Simulation summary

Crystal & System & Functional & Average volume per atom [Å^3/atom] & lab value \\
\hline
L12 TaRh$_3$ & uniaxially strained by +1.2% along [001] & HISS+SOC & 14 & unstrained TaRh3 (Pm-3m): volume = 14.38 Å³/atom (diffraction) \\